Calculated properties

We ran r²SCAN+rVV10 on ThBi [Pm$\bar{3}$m] and found that its small-sphere absorption in water over the 400–700 nm range is 8.5 μm²/μm³ and its small-sphere absorption in water over the 700–1350 nm range is 4.0 μm²/μm³.
We ran DFT-r2SCAN on Pd2CuIn3 [P4/mmm] and found that its per-atom electron population of the occupied Pd(4d) states is 9.4, its Pd 4d-band center vs. E$_{F}$ (occupied states) is -3.44 eV, its per-atom electron population of the occupied Cu(3d) states is 9.8, its Cu 3d-band center vs. E$_{F}$ (occupied states) is -3.45 eV, its per-atom electron population of the occupied In(5s) states is 1.0 and its In 5s-band center vs. E$_{F}$ (occupied states) is -6.65 eV.
We ran r²SCAN+rVV10 shifted to the HSE06 gap on Rb4PbBr6 [R-3c] and found that its direct absorption edge (α = 1 μm⁻¹) is 4.85 eV, its calculated absorption onset energy minus bandgap is 0.08 eV, its direct absorption edge (α = 10 μm⁻¹) is 4.89 eV, its α$_{dir}$(589 nm) is 0.00 per μm and its η$_{max}$ of an ideal 0.5 μm thick solar cell (direct transitions only) is 0.0 %.
We ran DFT-r2SCAN on Rb$_{2}$Pb$_{2}$Ti$_{2}$O$_{7}$ [P$\bar{3}$m1] and found that its calculated energy band gap is 3.68 eV.
We ran DFT-r2SCAN on Ca$_{3}$Au$_{4}$In$_{7}$ [C2/m] and found that its elastic constant C$_{11}$ is 102 GPa, its elastic constant C$_{12}$ is 46.0 GPa, its elastic constant C$_{13}$ is 47.6 GPa, its elastic constant C$_{22}$ is 104 GPa, its elastic constant C$_{23}$ is 55.6 GPa and its elastic constant C$_{33}$ is 93.8 GPa.
We ran r²SCAN+rVV10 on Ag$_{2}$GeF$_{8}$ [C2/m] and found that its ΔE to next VB (same spin) is 0.03 eV.
Experiment gives Sm(HSeO3)(SeO3)·2H2O (P212121) a volume of 12.03 Å³/atom (293 K, diffraction). When Sm(HSeO$_{3}$)(SeO$_{3}$)·2H$_{2}$O [P2$_{1}$2$_{1}$2$_{1}$] is calculated with r²SCAN+rVV10, the volume per atom is 11.8 Å^3/atom.
When Sc2HfAs3 [I4/mmm] is calculated with DFT-r2SCAN, the partial DOS of Sc 3d states at E$_{F}$ per eV and Sc atom is 0.33, the partial DOS of Hf 5d states at E$_{F}$ per eV and Hf atom is 0.53, the partial DOS of As 4s states at E$_{F}$ per eV and As atom is 0.004 and the partial DOS of As 4p states at E$_{F}$ per eV and As atom is 0.080.